First-principles data

Crystal, Space group, System, Functional, Remark, Result, experiment
rhombohedral ScGaAlInO6, "R3, #146", [0001] axis strained uniaxially by -0.75%, DFT-LDA, -, average lateral strain 0.195 %, -
rhombohedral Hf2Zr2NbN5, "R3m, #160", "(0001) biaxial strain, ε = -4.5%", rev-vdW-DF2, -, electronic density of states near the Fermi level (within about 0.2 eV) 0.308 states/eV per atom, -
monoclinic CoTiNi2Ge4, "Pm, #6", "(100) biaxial strain, ε = +2%", GGA-PBE, -, average volume per atom 15.0 Å³/atom, -
Ti2HfCN2, C2/c, -, PET-MAD-S 1.6 (machine-learned potential), -, average volume per atom 10.6 Å³/atom, -
B27 titanium monosilicide, -, [010] axis strained uniaxially by +1%, PET-OMat-S (machine-learned potential), -, lowest zone-center optical phonon frequency (negative if imaginary) 167.8 1/cm, -
trigonal LuAgZnP2, "P3m1, #156", [0001] axis strained uniaxially by +2%, GGA-PBEsol, -, average lateral strain -0.510 %, -
hexagonal MoReTe4, "P-6m2, #187", external pressure of 4.5 GPa, PBE+D3(BJ), -, average volume per atom 21.9 Å³/atom, -
ordered W0.5Mo0.5Se2, -, "nanosheet, -0.8% in-plane biaxial strain", optB86b-vdW, -, me* 0.52 mₑ, -
B1 yttrium(III) nitride, -, -, GGA-PBE, -, unit-cell edge length a 4.896 Å; mass density 5.823 g/cm³; average distance from each atom to its closest neighbor 2.448 Å; shortest N–neighbor distance in the first coordination shell 2.448 Å; largest N–ligand distance in the first coordination shell 2.448 Å, "a = 4.88 Å (X-ray diffraction), density 5.89 g/cm³ (X-ray density)"
δ′-NbN, P63/mmc, -, r2SCAN meta-GGA, -, lowest zone-center optical phonon frequency (negative if imaginary) 174.6 1/cm, -
trigonal YGaO3, "P3m1, #156", -, MACE-MPA-0+D3(BJ) (machine-learned potential), -, Voigt–Reuss–Hill shear modulus 34.37 GPa; Hill Young's modulus EH 92.17 GPa; second-order elastic constant C11 230.4 GPa; second-order elastic constant C12 126.5 GPa; second-order elastic constant C13 62.20 GPa; second-order elastic constant C33 79.63 GPa, -
orthorhombic PtRu3Ge2Si2, "Amm2, #38", -, MACE-MPA-0 (machine-learned potential), -, ΔHf -0.32 eV per atom, -
BaHfCCl, R3m, -, DFT-LDA, -, electronic density of states near the Fermi level (within about 0.2 eV) 0.379 states/eV per atom; mean Fermi velocity ⟨vF⟩ 4.772 10⁵ m/s, -
monoclinic Mg5ZnO6, "C2/m, #12", "(001) biaxial strain, ε = -2.4%", PBE+D3, doubtful, harmonic average of the effective mass of holes over crystal directions 1.614 mₑ, -
CsPbHBr2, P4/mmm, -, SevenNet-l3i5 (machine-learned potential), -, average volume per atom 34.4 Å³/atom, -
monoclinic zirconium chloride, "P2/c, #13", "(010) biaxial strain, ε = -0.75%", PBE+D3(BJ), without LO-TO splitting, ω_max(Γ) 398 1/cm, -
orthorhombic ordered Si0.75Ge0.25O2, "Pmmm, #47", [100] axis strained uniaxially by +1%, DFT-LDA, -, me* 0.49 mₑ, -
platinum(IV) selenide, -, nanosheet, GFN1-xTB (tight binding), -, "computed direct gap Eg,dir 1.243 eV", -
zinc-blende CdTe, F-43m, +3% biaxial strain in the (111) plane, DFT-LDA, -, computed bandgap 0.32 eV, unstrained CdTe (F-43m): band gap 1.44 eV (298 K)
GaAlN2, P3m1, on the lattice of InAlN2, SevenNet-l3i5 (machine-learned potential), -, bulk modulus B 97 GPa, -
monoclinic PtPdNi2Si4, "Pm, #6", "(100) biaxial strain, ε = +1%", GGA-PBE, -, average volume per atom 13.9 Å³/atom, -
orthorhombic VMo4, "Fmmm, #69", [100] axis strained uniaxially by -3%, GGA-PBE, -, unit-cell edge length a 3.038 Å; lattice parameter b 4.483 Å; c 22.11 Å; mass density 9.590 g/cm³; average distance from each atom to its closest neighbor 2.654 Å; shortest Mo–neighbor distance in the first coordination shell 2.619 Å, -
wurtzite indium monophosphide, -, -, PBE0, -, computed bandgap 1.78 eV, "InP (P63mc): band gap 1.42 eV (nanostructure, 300 K, photoluminescence)"
Sn6C5Ge, P3m1, -, optB88-vdW, -, ΔHf 0.88 eV per atom, -
monoclinic ordered AlP0.5As0.5, "Cm, #8", -, GGA-PBE, -, bulk modulus B 75 GPa, -
rhombohedral Zr6CN3, "R3, #146", -, PET-MAD-S 1.6 (machine-learned potential), -, average volume per atom 14.7 Å³/atom, -
spinel CoFe2O4, Fd-3m, -, PBE+U, -, unit-cell edge length a 8.516 Å, a = 8.38 Å
WZ indium monoarsenide, -, -, MACE-MPA-0 (machine-learned potential), -, second-order elastic constant C44 19.78 GPa; Poisson's ratio (Hill) 0.315; empirically predicted hardness HV 3.359 GPa; polycrystalline P-wave velocity 3.942 km s⁻¹; polycrystalline transverse sound velocity 2.049 km s⁻¹; Debye temperature from elastic constants 220.4 K, "InAs (F-43m): Poisson's ratio 0.282 (isotropic average of measured elastic constants), Knoop hardness 380 kgf/mm² (25 g load, orientation-dependent), longitudinal speed of sound 4.2 km/s, transverse speed of sound 2.35 km/s; InAs (cubic, F-43m): Debye temperature 251 K"
rhombohedral ordered Sn0.25Si0.75O2, "R3m, #160", -, rigid-ion Morse (force field), without LO-TO splitting, ω_max(Γ) 1134 1/cm, -
orthorhombic WHfO4, "Cmmm, #65", -, LAK, -, electronic density of states near the Fermi level (within about 0.2 eV) 0.732 states/eV per atom, -
tetragonal W4Ta3, "I4mm, #107", -, vdW-DF-cx, -, electronic density of states near the Fermi level (within about 0.2 eV) 0.753 states/eV per atom, -
TaCo, Pm-3m, -, DFT-LDA, not the ground state, computed bandgap 0.00 eV, -